Calculated properties

Calculations on hexagonal MgZnAsF (P6̄m2, hexagonal) with PET-MAD-S 1.6+D3(BJ) (machine-learned potential) yield an energy of formation of -1.42 eV per atom. With DFT-LDA, we obtain for orthorhombic Co₂FeAl (Cmcm, orthorhombic) a density of states within about 0.4 eV of the Fermi level of 0.466 states/eV per atom, a spin polarisation near the Fermi level of -1.03 % and a largest spin moment on one atom of 2.861 μB. In experiments on CoFe0.5Al0.5 (Pm-3m), the ordered moment is 2.68 μB (film, 10 nm, for Fe, 300 K, XMCD sum rules). Calculations on monoclinic K₂Fe₂Nb₄O₁₃ (C2/m, monoclinic) with PBE+U yield a volume of 14.8 Å³ per atom. Calculations on monoclinic Cd₂Sn₃O₈ (C2/m, monoclinic) (on the lattice of Zn2Sn3O8) with HSE06@PBE yield a theoretical smallest direct gap of 3.091 eV. With GGA-PBEsol, we obtain for monoclinic OsRu₃As₈ (C2/m, monoclinic) a shear modulus (Hill average) of 118.3 GPa, a Young's modulus (Hill average) of 288.8 GPa, a Poisson's ratio (Hill average) of 0.221, a longitudinal speed of sound in a polycrystal of 6.021 km/s and a transverse speed of sound in a polycrystal of 3.605 km/s. Calculations on tetragonal ordered Al₀.₅Ga₀.₅ (P4/mmm, tetragonal) (at 8 GPa) with DFT-LDA yield a mean Fermi velocity of 15.67 10⁵ m/s. Calculations on MoFe (Cmme) (-1% uniaxial strain along [100]) with GGA-PBEsol yield a net moment of 1.05 μB per atom. Calculations on orthorhombic TaNbO₅ (Pmc2₁, orthorhombic) (+1.5% biaxial strain in the (010) plane) with GGA-PBE (remark: doubtful) yield a mean electron mass of 1.10 electron masses.